Computed values

InSc2N3 [Cmcm] | HSE06 | average volume per atom: 11.7 A^3/atom
Bi3AuNi [P21/m] | MACE-MPA-0 (machine-learned potential) | average volume per atom: 25.6 A^3/atom
Pt5Mn [Cmmm], -2% biaxial strain parallel to (010) | HISS | average volume per atom: 14.8 A^3/atom
Bi2GaO4F [C2/m] | PBEsol | average volume per atom: 12.9 A^3/atom
TaAlCa2O6 [Fm-3m] | revTPSS | average volume per atom: 11.4 A^3/atom
Ir2Ti2Y [Fmmm] | LDA | average volume per atom: 18.4 A^3/atom
LaFeSi2 [C2/m] | r2SCAN+rVV10 | average volume per atom: 17.9 A^3/atom
Sc2HfCu [P4/mmm], +1% uniaxial strain along [001] | PBEsol | average volume per atom: 19.4 A^3/atom
SnCoMn2 [F-43m], +2% biaxial strain parallel to (111) | MS-PBEl | average volume per atom: 15.2 A^3/atom
ordered In0.25Al0.75P0.25As0.75 [Pmm2], -1% [010] uniaxial strain | PBEsol | average volume per atom: 23.3 A^3/atom
PtCrZr2 [Cmmm] | PBEsol (remark: doubtful: it relaxed to a cell whose proportions differ from the given one's by over 8%) | average volume per atom: 17.1 A^3/atom
rock salt ZnS [Fm-3m] | PET-MAD-S 1.6 (machine-learned potential) | average volume per atom: 16.2 A^3/atom; vs measured: ZnS (16-layer polytype, P63mc): volume 19.78 Å³/atom (diffraction)